Calculated properties

| formula | space group | case | measured | method | remark | result |
|---|---|---|---|---|---|---|
| CuSn2ZnO4 | P4mm | at 2 GPa | - | rVV10 | - | mean atomic volume 14.6 Å3/atom |
| CsGeI3 | R3m | - | volume = 42.79 Å³/atom (293 K, diffraction) | DFT-LDA | - | mean atomic volume 39.0 Å3/atom |
| AlPbAgAs2 | Pmmm | - | - | PBE+D3(BJ) | - | mean atomic volume 27.1 Å3/atom |
| Al5CdCu3Mn3 | P4mm | - | - | DFT (PBEsol) | - | electronic density of states near the Fermi level (within about 0.4 eV) 0.478 states/eV per atom; spin polarisation near the Fermi level -23.24 %; largest on-site spin moment 2.621 Bohr magnetons |
| anhydrite II (CaSO4) | - | ε_biax = -0.5% in the (100) plane | unstrained CaSO4 (anhydrite, Cmcm): static permittivity = 6.5 | DFT (PBEsol) | - | static dielectric constant ε0 7.0 |
| GaMn3 | P21/m | ε_biax = +0.5% in the (010) plane | - | DFT (PBE) | - | mean atomic volume 12.5 Å3/atom |
| CuRu2P2I2 | F-43m | +1% uniaxial strain along [111] | - | DFT (PBE) | - | electronic density of states near the Fermi level (within about 0.4 eV) 0.441 states/eV per atom; E_strained − E_unstrained 0.528 meV atom⁻¹ |
| BiZnCu6 | Pmm2 | - | - | AM05 | doubtful: it includes the strain energy of another functional's geometry | ΔEf 0.12 eV per atom |